(001) tetragonal Au2 Nb1 Ta2 surface (space group I4/mmm) by r2SCAN meta-GGA -> ΔE_CO* (r2SCAN) -1.10 eV
tetragonal Ni5 Rh4 (space group I4/mmm) by r2SCAN meta-GGA -> mean atomic volume 12.2 Å3/atom
orthorhombic Ir2 Ru1 (space group Immm) by r2SCAN meta-GGA -> resistivity ρ at 300 K 7.1 μΩ·cm
Tl2(SeO3)3 (space group P21/c) by DD-r2SCANH with spin-orbit coupling -> energy by which the lowest direct gap exceeds the band gap with the DD-r2SCANH functional 0.00 eV
cubic Al1 O6 Sc3 (space group Ia-3) by r2SCAN meta-GGA -> enthalpy of formation -3.66 eV/atom
cubic N1 Ta3 Zr3 (space group Fd-3m) by DFT-LDA -> total magnetic moment per atom 0.00 μ_B/atom
triclinic Hf1 O8 Zr3 (space group P-1) by r2SCAN meta-GGA -> volumetric mass density 6.85 g/cm³, formation energy with respect to competing phases 1 meV per atom, cohesive energy 7.60 eV/atom
trigonal Ba1 Bi2 O6 (space group P-31m), pH: 7 by a Pourbaix diagram (r2SCAN, with tabulated energies of ions and oxides) -> energy above the Pourbaix hull at pH = 7 and E = 1.23 V 0.14 eV/atom, mole fraction of constituent elements other than O and H leached or evolved as gas at 1.23 V, pH 7 33 %, volume of O-bearing solid corrosion products normalized to the volume of material consumed (pH 7, 1.23 V) 0.5
orthorhombic Mn3 Pt5 (space group Cmmm) by r2SCAN meta-GGA -> B0 200 GPa
cubic Ca1 O4 Y2 (space group Fd-3m) by an estimate of Ce³⁺'s light (r2SCAN+U ΔSCF and a learned potential's force constants) -> Ce(III) luminescence Stokes shift (est.) 0.31 eV, estimated PL linewidth of each Ce(III) doublet component at T = 300 K 235 meV
trigonal Ba3 Nb2 O9 Sr1 (space group P-3m1) by G0W0 with the Bethe-Salpeter equation (from r2SCAN) -> theoretical G0W0+BSE optical gap 4.06 eV, lowest direct excitonic transition energy from G₀W₀ and the Bethe–Salpeter equation 4.10 eV, theoretical exciton binding energy included in the optical gap 0.85 eV
Ba2LaBiO6 (space group C2/m), (100) surface by r2SCAN+rVV10 -> γ_surf 1.10 J/m²
monoclinic Mg1 Se3 Zn2 (space group Cc) by HSE06 hybrid DFT -> theoretical E_gap 2.73 eV
cubic Ge1 In4 S4 (space group Pa-3), Ga interstitial by the study of a defect (r2SCAN, against HSE06's band edges) -> E_form (mid-gap Fermi level, growth conditions favoring the defect) 0.91 eV, interstitial E_f at EF = Eg/2 (elemental chemical potential) 0.80 eV
monoclinic O8 Tl1 V3 (space group P2_1/m) by HSE06 hybrid DFT -> theoretical E_gap 2.86 eV
rhodonite (CaMn4Si5O15) by r2SCAN+U -> modulus of elasticity in shear 50 GPa, Young's modulus E 130 GPa